Calculated properties

| crystal | symmetry | case | method | remark | result | expt. |
|---|---|---|---|---|---|---|
| ScNbCS | R3m | -1.6% uniaxial strain along [0001] | DFT (PBEsol) | - | mean atomic volume 14 A^3/atom | - |
| Al2Os | I4/mmm, #139 | - | GW (G₀W₀@PBE) | - | calculated direct gap Eg,dir 1.750 eV | - |
| Ni2In-type NiFeGe | - | (11-20)-plane biaxial strain: +1.6% | DFT (PBE) | - | electronic DOS in a window of about ±0.2 eV centered on the Fermi energy 0.812 states/eV per atom; spin polarization P close to the Fermi level -47.46 %; largest local spin magnetic moment μ_spin 2.351 μ_B; ΔE vs. the undeformed cell -0.693 meV/atom; average in-plane stress (tensile positive) 1.456 GPa | - |
| ordered Hf0.5Ti0.5VN2 | P2/m, #10 | (001)-plane biaxial strain: +3% | MACE-MPA-0 (machine-learned potential) | - | ΔE vs. the undeformed cell 18.29 meV/atom; average in-plane stress (tensile positive) 9.953 GPa | - |
| orthorhombic BTO | - | (001)-plane biaxial strain: -2% | optB88-vdW | - | mean atomic volume 13 A^3/atom | unstrained BaTiO3 (Amm2): volume 12.85 Å³/atom (diffraction) |
| Ag3Li | I4/mmm, #139 | (001)-plane biaxial strain: +1.5% | DFT (PBEsol) | - | mean atomic volume 16 A^3/atom | - |
| C14 Co2Ta | P63/mmc, #194 | spin-restricted | WC | - | calculated bandgap 0.0 eV | - |
| hexagonal close-packed zirconium | - | - | DFT-LDA | - | lowest optical-branch frequency at the BZ center (negative for an imaginary mode) 50.97 cm⁻¹ | - |
| ordered Mg0.5Zn0.5F2 | Cmmm, #65 | (001)-plane biaxial strain: -2.25% | PET-OMAD-S (machine-learned potential) | - | ΔE vs. the undeformed cell 5.997 meV/atom; average in-plane stress (tensile positive) -3.812 GPa | - |
| ordered MoS1.75Se0.25 | P3m1, #156 | - | HSE06 hybrid DFT | - | calculated direct gap Eg,dir 1.828 eV | - |
| LiNbO3-type manganese metastannate | - | at 2.5 gigapascals | DFT (PBEsol) | doubtful | electronic DOS in a window of about ±0.2 eV centered on the Fermi energy 0.098 states/eV per atom; spin polarization P close to the Fermi level 79.05 % | - |
| Ba2O3 | I41md, #109 | - | MACE-MPA-0 (machine-learned potential) | - | elastic tensor component C44 8.22 GPa; Voigt-Reuss-Hill Poisson ratio ν_VRH 0.367; isotropic aggregate VP 3.811 km s⁻¹; transverse sound velocity vt of the polycrystalline aggregate 1.749 km s⁻¹; Debye temperature from elastic constants 217.8 K | - |
| SnAsO3 | Fm-3m, #225 | - | SevenNet-l3i5 (machine-learned potential) | - | mean atomic volume 13 A^3/atom | - |
| LuScO2I2 | P4mm | - | PBE+D3(BJ) | - | incompressibility 41 GPa | - |
| ordered Ge0.75Si0.25S2 | R-3m, #166 | - | PET-OMAD-S (machine-learned potential) | - | ΔEf -0.4 eV per atom | - |
| VLi2Se2 | Fmm2, #42 | (001)-plane biaxial strain: +1% | DFT (PBEsol) | - | electronic DOS in a window of about ±0.2 eV centered on the Fermi energy 0.533 states/eV per atom; spin polarization P close to the Fermi level 91.62 %; largest local spin magnetic moment μ_spin 2.410 μ_B; ΔE vs. the undeformed cell 0.742 meV/atom; average in-plane stress (tensile positive) 0.673 GPa | - |
| anatase TiO2 | I41/amd | - | r2SCAN meta-GGA | - | mean atomic volume 11 A^3/atom | volume 11.35 Å³/atom (298 K, diffraction) |
| CrF3 | R-3c | +3.6% biaxial strain in the (0001) plane | r2SCAN meta-GGA | - | net spin moment 0.8 μB/atom | - |
| Y2O3 | Pbcn | on the lattice of In2O3 | DFT (PBEsol) | - | isotropic shear modulus μ (Hill approximation) 63.28 GPa; isotropic Young's modulus in the Voigt–Reuss–Hill (VRH) scheme 174.7 GPa | unstrained Y2O3 (bixbyite, Ia-3): Young's modulus 175 GPa; unstrained Y2O3 (cubic, Ia-3): shear modulus 65.5 GPa (polycrystal, 298 K, resonance) |
| ZrBi2PbO6 | R32, #155 | - | DFT (PBE) | doubtful: it includes the strain energy of another functional's geometry | ΔEf -1.5 eV per atom | - |
| ordered Ta0.5Nb0.5N | P3m1, #156 | - | r2SCAN+rVV10 | doubtful: it includes the strain energy of another functional's geometry | ΔEf -1.0 eV per atom | - |
| SrPbO3 | Cmcm | - | DFT (PBE) | - | a-axis lattice constant 3.371 Å; lattice parameter b 11.12 Å; c lattice constant 8.037 Å; volumetric mass density 7.556 g/cc; mean NN distance 2.283 Å; shortest interatomic distance involving Pb 2.193 Å | SrPbO3 (orthorhombic distorted perovskite, Pnma): density 7.79 g/cm³ |
| CdSnO2 | Cm, #8 | ordered, space group Cm, 33% unlike pairs | PBE+D3(BJ) | - | ΔEf -1.0 eV per atom | - |
| Hf3MoC2N2 | P4mm | - | DFT (PBE) | - | volumetric mass density 12.09 g/cc; mean NN distance 2.213 Å; a-axis lattice constant 3.212 Å; c lattice constant 9.104 Å; mean Mo-site bond distance (CN = 6) 2.266 Å | - |
| ordered Ge0.75Si0.25O2 | R-3, #148 | (0001)-plane biaxial strain: +2.4% | GLLB-SC | - | calculated bandgap 2.9 eV | - |
| PtIr | R-3m, #166 | (10-10)-plane biaxial strain: -1.5% | DFT (PBEsol) | - | mean atomic volume 14 A^3/atom | - |
| Cu3Ir | Cmmm, #65 | at 4 gigapascals | DFT (PBEsol) | - | mean atomic volume 12 A^3/atom | - |
| SnHfS4 | - | sheet | PBEsol+SOC | - | ionization energy 6.5 eV | - |
| Ga2NiTa | I4/mmm, #139 | - | DFT (PBEsol) | - | volumetric mass density 10.85 g/cc; mean NN distance 2.688 Å; a-axis lattice constant 3.801 Å; mean Ga-site bond distance (CN = 12) 2.739 Å | - |
| MnB2VO6 | R-3 | +1.12% shear strain between [11-20] and [1-100] | MACE-MPA-0 (machine-learned potential) | - | ΔE vs. the undeformed cell 0.303 meV/atom; stress in shear 0.887 GPa | - |
| NiNbGe2Si2 | C2, #5 | - | DFT-LDA | - | electronic DOS in a window of about ±0.2 eV centered on the Fermi energy 0.594 states/eV per atom | - |
| AlTaHfC | P-3m1, #164 | ordered, space group P-3m1, 17% unlike pairs | r2SCAN meta-GGA | - | volumetric mass density 10.82 g/cc; mean NN distance 2.375 Å; a-axis lattice constant 3.156 Å; c lattice constant 28.36 Å | - |